Calculated properties

Task: estimate the r2SCAN meta-GGA result for CaAu₂GaGe (I4mm, No. 107).
Answer: resistivity times mean free path, ρλ (along c) 12.56 10⁻¹⁶ Ω m²

Task: estimate the DFT (PBEsol) result for Cd₂ZnS₂Te (P3m1, No. 156).
Answer: elastic constant C44 15.91 GPa, Poisson's ratio (Hill average) 0.352, longitudinal speed of sound in a polycrystal 3.874 km/s, transverse speed of sound in a polycrystal 1.852 km/s and elastic Debye temperature 210.1 K

Task: estimate the r2SCAN+rVV10 result for LaAg₂Al₃ (P6/mmm, No. 191).
Answer: volume 20 Å³ per atom

Task: estimate the r2SCAN meta-GGA result for ZrNiCuSi2 (I-4m2).
Answer: density of states within about 0.2 eV of the Fermi level 0.261 states/eV per atom, Drude plasma energy (mean over directions) 4.131 eV, Drude plasma energy (in the basal plane) 4.198 eV, Drude plasma energy (along c) 3.992 eV, resistivity times mean free path, ρλ (mean over directions) 17.90 10⁻¹⁶ Ω m² and resistivity times mean free path, ρλ (in the basal plane) 17.93 10⁻¹⁶ Ω m²

Task: estimate the r2SCAN+D3(BJ) result for Sb₄Se₃ (Pnma, No. 62) (under 0.5 GPa).
Answer: lattice constant a 9.537 Å, lattice constant b 8.537 Å, lattice constant c 10.84 Å, density 5.449 g/cm³, mean distance to the nearest neighbour 2.579 Å and shortest distance from Sb to its first shell of neighbours 2.558 Å

Task: estimate the r2SCAN-L result for TiGaSi (Cmcm, No. 63).
Answer: formation energy -0.4 eV per atom

Task: estimate the DFT (PBEsol) result for Ta3NbN4O4 (P1).
Answer: static dielectric constant 27

Task: estimate the DFT-LDA result for ScCdGa (P-6m2, No. 187).
Answer: density of states within about 0.2 eV of the Fermi level 0.662 states/eV per atom and mean Fermi velocity 4.582 10⁵ m/s

Q: What does PET-OMat-S (machine-learned potential) give for Sc2CrS4 (C2/m)?
A: The lowest optical phonon at the zone centre (negative if imaginary) is 107.8 cm⁻¹.

Task: estimate the DFT (PBEsol) result for Mg₄Zn₄Se₃S₅ (P1, No. 1).
Answer: volume 22 Å³ per atom

Q: What does LAK give for In₄PAsSb₂ (R3m, No. 160) (remark: doubtful: it includes the strain energy of another functional's geometry)?
A: The formation energy is -0.3 eV per atom.

Q: What does DFT (PBEsol) give for NiAgCu₃ (R3m, No. 160)?
A: The bulk modulus is 164 GPa.

Q: What does DFT (PBEsol) give for Bi₃SbGe₂O₁₀ (P1, No. 1) (remark: doubtful: two programs disagree under PBEsol)?
A: The hole mass (harmonic mean over directions) is 2.462 m_e.

Task: estimate the vdW-DF result for In₃AlSbAs₃ (Cm, No. 8).
Answer: formation energy -0.3 eV per atom

Q: What does DD-r2SCANH+SOC give for Y2InTaO7 (Ama2)?
A: The calculated smallest direct gap is 5.905 eV.

Task: estimate the PET-MAD-S 1.6 (machine-learned potential) result for ZnHg₂TeSSe (P2₁, No. 4) (remark: without LO-TO splitting).
Answer: highest zone-center phonon 287 cm⁻¹

Task: estimate the MACE-MPA-0 (machine-learned potential) result for Sc2Ga2AlN5 (R3m) (remark: without LO-TO splitting).
Answer: highest zone-center phonon 642 cm⁻¹

Q: What does TM give for B4N2PAs (R3m) (-1% uniaxial strain along [0001])?
A: The density of states within about 0.2 eV of the Fermi level is 0.027 states/eV per atom.

Q: What does DFT-LDA give for CuGaSeS (Cc)?
A: The formation energy is -0.6 eV per atom.

Task: estimate the r2SCAN+rVV10 result for Ag₂ZnSnS₂Se₂ (Fmm2, No. 42) (remark: doubtful: the gap is so narrow that the bands may be inverted).
Answer: electron effective mass 0.07 electron masses

Task: estimate the DFT (PBEsol) result for Al₇PAs₆ (R3m, No. 160).
Answer: static dielectric constant 11

When SrS (face-centred cubic, Fm-3m) is measured, the band gap is 4.3 eV.
Q: What does PBE0 give for SrS (R3m)?
A: The calculated band gap is 4.2 eV.

Task: estimate the HSE06 hybrid DFT result for CaRhSi₅ (P4/mmm, No. 123).
Answer: density of states within about 0.2 eV of the Fermi level 0.230 states/eV per atom

Task: estimate the rev-vdW-DF2 result for Sc₂S₂Se (Immm, No. 71).
Answer: electron effective mass 0.44 electron masses

Task: estimate the DFT (PBEsol) result for YSi₂TaS₈ (I-4m2, No. 119).
Answer: volume 21 Å³ per atom

Experimentally, SiO2 (rutile (stishovite), P42/mnm) has a highest zone-centre phonon of 967 cm⁻¹ (Raman scattering).
Q: What does MACE-MPA-0 (machine-learned potential) give for pyrite-type SiO₂ (remark: without LO-TO splitting)?
A: The highest zone-center phonon is 799 cm⁻¹.

Q: What does DFT-LDA give for MgMoSe₄ (C2/c, No. 15) (ε_biax = -1.5% in the (010) plane)?
A: The volume is 23 Å³ per atom.

Q: What does r2SCAN+D3(BJ) give for Ga₂AlTe₃ (C2/m, No. 12)?
A: The lowest optical phonon at the zone centre (negative if imaginary) is 42.28 cm⁻¹.

Q: What does DFT (PBEsol) give for YTlGeCl₆ (P312, No. 149)?
A: The hole mass (harmonic mean over directions) is 1.990 m_e, the shear modulus (Hill average) is 5.76 GPa, the Young's modulus (Hill average) is 15.54 GPa, the elastic constant C11 is 33.99 GPa and the elastic constant C12 is 22.47 GPa.

Q: What does HSE06+D3(BJ) give for In₃GaSe₄ (R3m, No. 160)?
A: The calculated smallest direct gap is 1.108 eV.

Task: estimate the HSE06 hybrid DFT result for BaBi2S4 (Cmcm) (on the lattice of SrBi2S4).
Answer: mean distance to the nearest neighbour 2.771 Å and mean distance from the Ba site to its 6 nearest neighbours 3.121 Å

Task: estimate the PET-MAD-S 1.6+D3(BJ) (machine-learned potential) result for Ga7AlS8 (P3m1) (-0.5% uniaxial strain along [11-20]).
Answer: lowest optical phonon at the zone centre (negative if imaginary) 14.68 cm⁻¹